crystal	symmetry	theory	volume [Å³/atom]	experimental value
PbF2	No. 225	r2SCAN	17	volume = 18.02 Å³/atom (diffraction)
ScMg2Sn	P4/mmm	r2SCAN	22	-
SrMg3Ga2	C2/m	r2SCAN	24	-
CsRb3Au4	R-3m	r2SCAN	36	-
YScCu2Sn2	P3m1	r2SCAN	20	-
SrCuMnTe3	Cmcm	r²SCAN+rVV10	26	-
Ta3SiN4	No. 221	r2SCAN	11	-
Cu2NiTe4	No. 74	r2SCAN	23	-
Sc2OsIr	Fm-3m	r2SCAN	16	-
NaAcSe2	No. 166	r²SCAN+rVV10	30	-
Mg6ScS8	No. 225	r2SCAN	19	-
CsAmCl3	No. 127	r²SCAN+rVV10	34	-
Ti10Sn7	No. 162	r2SCAN	19	-
MgPd5Au6	No. 71	r2SCAN	16	-
Ru2ZrIn	No. 225	r2SCAN	17	-
RhGa3	No. 63	r2SCAN	16	RhGa3 (Cmc21): volume = 15.56 Å³/atom (diffraction)
Co4IrGa5	No. 123	r2SCAN	12	-
CaLa2NbO6	R-3	r2SCAN	14	-
Ti3NbZn2	P4/mmm	r2SCAN	16	-
SrAlGe	No. 187	r2SCAN	25	-
Na2TlNpBr6	No. 146	r²SCAN+rVV10	33	-
NbCoIrGa	No. 216	r2SCAN	14	-
Zr6PdGe2	No. 189	r2SCAN	20	-
AgI2Br4	No. 1	r²SCAN+rVV10	32	-
UNpIr6	No. 123	r2SCAN	16	-
La3B4	No. 71	r2SCAN	20	-
CaCu3Ga2Sb2O12	No. 201	r²SCAN+U	10	-
InPSe2S2	No. 5	r²SCAN+rVV10	26	-
K2CaSi4O10	No. 2	r2SCAN	15	-
CaYPtCu	No. 216	r2SCAN	21	-
Ta3Ru	No. 123	r2SCAN	17	-
SrNpIrO6	No. 163	r2SCAN	15	-